When Mg₃HgS₃Te (Pmm2) is calculated with evGW0@r2SCAN, the calculated minimum direct energy gap is 2.243 eV. When SrMgOTe (P6₃mc) is calculated with DFT-r2SCAN, the calculated minimum direct energy gap is 2.849 eV. When BeAuVO₄ (I4̄) is calculated with r2SCAN+D3(BJ), the calculated minimum direct energy gap is 1.288 eV. We ran DFT-HSE06 on B₂AsSb (P4̄m2) and found that its calculated minimum direct energy gap is 1.503 eV. We ran DFT-PBEsol on MgGa2SiN4 (I-42m) (+3% biaxial strain in the (001) plane) and found that its calculated minimum direct energy gap is 2.667 eV. When 2H-ZnS (uniaxial [112̄0] strain of -1.6%) is calculated with DFT-HSE06, the calculated minimum direct energy gap is 3.259 eV. Experiment gives unstrained ZnS (2H, P63mc) a band gap of 3.91 eV (2 K, gap at Gamma). When Sr₂BiTaO₆ (Fm3̄m) is calculated with DFT-r2SCAN, the calculated minimum direct energy gap is 2.631 eV. We ran DFT-HSE06 on Cs₂ZrF₆ (P3̄m1) and found that its calculated minimum direct energy gap is 9.283 eV. We ran DFT-r2SCAN on AlAg2InO4 (P-3m1) (on the lattice of ScAg2InO4) and found that its calculated minimum direct energy gap is 1.888 eV. We ran DFT-HSE06 on Ba₂GeO₄ (I4/mmm) and found that its calculated minimum direct energy gap is 4.623 eV. When Cs₂HfCl₄Br₂ (C2/m) (biaxially strained by +1% in the (100) plane) is calculated with DFT-PBEsol, the calculated minimum direct energy gap is 3.711 eV. When VF₅ (P4/n) is calculated with vdW-DF2, the calculated minimum direct energy gap is 3.091 eV. We ran DFT-HSE06 on wurtzite CdSe (P6₃mc) (biaxially strained by -0.5% in the (112̄0) plane) and found that its calculated minimum direct energy gap is 1.576 eV. In the lab, unstrained CdSe (wurtzite, P63mc) shows a band gap of 1.75 eV (298 K). We ran LDA+U on ScVO₄ (Cmcm) and found that its calculated minimum direct energy gap is 3.095 eV. Experimentally, ScVO4 (I41/amd) has an optical gap of 3.49 eV (77 K, lowest band of the luminescence excitation spectrum). When ScPtAs (F4̄3m) is calculated with DFT-HSE06, the calculated minimum direct energy gap is 0.151 eV. When Sn₂TaNbO₇ (Cm) (uniaxially strained by +3% along [001], zero transverse strain) is calculated with DD-RSH-CAM, the calculated minimum direct energy gap is 3.423 eV. When GeSbF5 (C2/c) is calculated with DFT (LDA), the calculated minimum direct energy gap is 2.543 eV. When AgTlTe (Pnma) is calculated with DFT-HSE06, the calculated minimum direct energy gap is 1.248 eV. We ran DFT-HSE06 on Cs₄SiGeS₆ (Cm) (P = 4 GPa) and found that its calculated minimum direct energy gap is 3.830 eV. When Al₃BN₂P₂ (P4̄m2) (biaxially strained by +1.6% in the (001) plane) is calculated with GW (G₀W₀@PBE), the calculated minimum direct energy gap is 1.519 eV. When K₂NaSb (F4̄3m) is calculated with HSEsol, the calculated minimum direct energy gap is 1.211 eV. We ran HSE12 on ScGa₂Al₂N₅ (R3m) (biaxially strained by -1% in the (0001) plane) and found that its calculated minimum direct energy gap is 4.303 eV, its E(ε) − E(0) is 3.208 meV per atom and its direction-averaged in-plane stress σip (positive for tension) is -4.542 GPa. We ran DFT-HSE06 on CaAg₂SiS₄ (I222) and found that its calculated minimum direct energy gap is 2.043 eV. We ran evGW@r2SCAN on Sc₃InO₆ (P3̄m1) and found that its calculated minimum direct energy gap is 4.997 eV.